Computed values

## CoNiGeSi (Pmm2), (110) surface, 4.4 Å film
PBEsol results
density of states within about 0.2 eV of the Fermi level: 0.944 states/eV per atom

## WS₂, S_W× in a sheet, 36-atom simulation cell
HSE06 results
remark: doubtful
calculated widest gap near the Fermi level: 0.873 eV

## ZnSiN2 (P3m1)
PW91 results
hole mass (harmonic mean over directions): 0.650 m_e

## L10 PdPt (P4/mmm, #123)
r²SCAN results
volume: 15.1 Å³ per atom

## InGaAlP₃ (P3m1, #156)
PET-OMAD-S+D3(BJ) (machine-learned potential) results
formation energy: -0.32 eV per atom

## bcc W, (1 1 0) facet, 6.7 Å thick layer
MEAM (force field) results
surface energy: 3.39 J/m²
experiment: W (Im-3m): mean surface energy 2.9 J/m² (crystal-vapor)

## D019 Mg₀.₂₅Cd₀.₇₅
PBEsol results
lattice constant a: 6.163 Å
lattice constant c: 5.004 Å
experiment: a = 6.23, c = 5.05 Å (DO19)

## ordered In₀.₂₅Ga₀.₇₅As₀.₅Sb₀.₅ (Cm, #8)
PBEsol results
volume: 26.9 Å³ per atom

## Li (Fm-3m), (001) surface, 8.6 Å film
LDA results
work function: 2.53 eV
experiment: Li (phase not stated): work function 2.9 eV (polycrystal, not well substantiated, field emission)

## Ag2F (P-3m1), (10-10) surface, 7.5 Å film
SevenNet-l3i5 (machine-learned potential) results
surface energy: 0.60 J/m²

## rock-salt CdS (Fm-3m), Sb substituting for S, 1 in 16
LAK results
remark: doubtful: it includes the strain energy of another functional's geometry
substitution energy: 3.46 eV

## SnGeSi (P3m1, #156), V_Ge× (next to 1 Ge and 3 Sn), vs. pure elements, 24 atoms/cell
PBE results
formation energy: 1.47 eV

## ordered CaCd₃Si₀.₅Ge₀.₅ (P4mm, #99)
PBE results
remark: doubtful: it includes the strain energy of another functional's geometry
energy of mixing from CaCd3Si and CaCd3Ge in the P4/nmm structure: 0.302 meV/atom

## KRbWCl6 (F-43m), Bi substituting for W, 1 in 4
PBEsol results
lattice constant a: 9.964 Å
mean distance from the doped site to its 6 nearest neighbours: 2.682 Å
change in volume per atom: 6.276 %

## Ga3AlO6 (R3)
PBEsol results
volume: 9.4 Å³ per atom

## BaCd₂P₂ (P3̄m1, #164), (101̄1) facet, 3.4 Å thick layer
PBE0@PBE results
calculated band gap: 2.43 eV
experiment: bulk BaCd2P2 (P-3m1): band gap 1.46 eV (powder, photoluminescence)

## bcc Fe (Im-3m), (111) surface, 4.1 Å film
PBE results
mean distance to the nearest neighbour: 2.333 Å
distance between the film's outermost nuclei: 3.105 Å
shortest distance between two atoms: 2.306 Å

## ZnSnSb₂ (I4̄2d, #122), (1 1 0) facet, 8.8 Å thick layer
AM05 results
calculated smallest direct gap: 0.662 eV
experiment: bulk ZnSnSb2 (I-42d): band gap 0.4 eV

## Sr₃CrN₃ (P6₃/m, #176), (0001) facet, 7.9 Å thick layer
PBE results
remark: doubtful
density of states within about 0.2 eV of the Fermi level: 0.324 states/eV per atom

## beta-HfNI
PBE0@PBE results
calculated widest gap near the Fermi level: 2.607 eV
calculated gap between filled and empty levels: 2.607 eV

## MnTaSe₂Te₂ (P6̄m2, #187), Pb_Mn, substituted fraction x = 1/4
r2SCAN+rVV10 results
remark: not the ground state; doubtful: it includes the strain energy of another functional's geometry
substitution energy: 2.22 eV

## θ-Al2O3 (C2/m), (001) surface, 22.0 Å film
PBE results
electron affinity: 3.68 eV
experiment: Al2O3 (amorphous): electron affinity 3 eV

## ordered Al₁.₅Ga₀.₅P₀.₅Sb₀.₅Bi (Cm, #8)
HSE06 results
calculated band gap: 0.98 eV

## Cd₃Hg₃S₂Se₄ (P3m1, #156), V_S× (next to 4 Cd), 36-atom simulation cell
r²SCAN results
mean outward shift of the defect site's first shell of neighbours: -0.338 Å
largest shift of a host atom: 0.840 Å